formula & space group & method & remark & computed band gap [eV] & measured \\
\hline
GaHgSbTe & R3m & HSE06 & without spin-orbit coupling & 0.23 & - \\
HfOsGe & P-62m & r2SCAN & - & 0.00 & - \\
orthorhombic Sr2Si & Pnma & HSE06 & - & 0.82 & - \\
La$_2$O$_5$Sr$_2$ & Cmce & HSE06 & - & 4.95 & - \\
GeK$_3$Te$_3$ & C2/c & r²SCAN+rVV10 & - & 1.48 & - \\
AlBa$_3$F$_9$ & Pnma & HSE06 & - & 8.95 & - \\
Cl$_3$Y$_2$ & C2/m & GW (G0W0 from HSE06) & - & 1.66 & optical gap = 1.14 eV (at room temperature, from optical reflectance, on a pressed powder) \\
AuCs$_3$Pb$_4$ & Pmmn & HSE06 & - & 0.87 & - \\
F$_6$GaLiTl$_2$ & Fm$\bar{3}$m & HSE06 & - & 5.36 & - \\
Dy2CuGe4O12 & P-1 & HSE06 & 4f levels left out & 4.32 & - \\
Cd$_2$Cl$_6$Pb & P$\bar{3}$1m & HSE06 & - & 4.50 & - \\
α-B$_3$LaO$_6$ & - & HSE06 & - & 7.40 & - \\
Ag$_2$O$_6$TeZr & R$\bar{3}$ & HSE06 & - & 3.53 & - \\
LiMgAs & P4/nmm & r²SCAN+rVV10 & - & 1.78 & - \\
ZnBeSe2 & I-42d & HSE06 & - & 3.61 & - \\
Te & P3121 & r2SCAN & - & 0.54 & band gap = 0.33 eV \\